DFT results

GaBAsSb (R3m, rhombohedral), (11-20) surface plane, film 5.7 angstroms in thickness by PET-OMAD-S (machine-learned potential) => surface energy 0.77 J/m2
InGaS2, sheet by LDA (VWN) (remark: doubtful: it includes the strain energy of another functional's geometry) => energy of mixing from GaS and InS as such sheets 12.61 meV/atom
HfSn3O8 (P-42m, tetragonal) by HSE06@PBE => theoretical band gap 3.01 eV
MnCoNi2 (Pmmm, orthorhombic), (110) surface plane, film 6.2 angstroms in thickness by DFT-PBE => largest spin moment on one atom 3.679 μB
CsK3Se2S4 (Cm) by DFT-PBEsol => hole mass (harmonic mean over directions) 1.717 m_e, energy of mixing from CsK3Se6 and CsK3S6 in the Cm structure -2.911 meV/atom
WC-type NbN, (11-20) surface plane, film 4.4 angstroms in thickness by DFT-PBE => work function 3.76 eV [experiment: NbN (phase not stated): work function 3.92 eV]
NiCu5 (P2/m, monoclinic), (001) surface plane, film 12.5 angstroms in thickness by SevenNet-0 (machine-learned potential) => surface energy 1.17 J/m2
CdI2-type SnSe2, two-dimensional structure, N = 4 layers by PET-OMat-S+D3(BJ) (machine-learned potential) => cleavage energy 0.40 J/m2
o-ZrRuP by vdW-DF-C09 => density of states within about 0.4 eV of the Fermi level 0.551 states/eV per atom
orthorhombic NiGe (Pnma), (001) surface, 11.5 Å film by DFT-PBEsol => work function 4.44 eV
beta-InSe (P63/mmc, hexagonal), S_Se defect, sublattice concentration 1/16 by PBE+D3 => theoretical widest gap near the Fermi level 0.453 eV, theoretical gap between filled and empty levels 0.453 eV [experiment: undoped InSe (P63/mmc): band gap 1.34 eV (single crystal, 17 K, optical absorption edge)]
oP10-FeB4 by DFT-PBE => density of states within about 0.2 eV of the Fermi level 0.346 states/eV per atom
Ga3PAsSb (P3m1, trigonal) by DFT-PBE (remark: without LO-TO splitting) => highest zone-center phonon 319 cm-1
gamma-MoC (P-6m2, hexagonal) by DFT (r2SCAN) => density of states within about 0.2 eV of the Fermi level 0.193 states/eV per atom, mean Fermi velocity 5.959 10⁵ m/s
FeSb2 (Pnnm) by DFT-PBEsol => formation energy -0.10 eV/atom [experiment: formation enthalpy -15.1 kJ/mol, or -0.0522 eV/atom (298 K)]
NbSb3O10 (Cm, monoclinic) by DFT (r2SCAN) (remark: doubtful: it includes the strain energy of another functional's geometry) => formation energy -1.76 eV/atom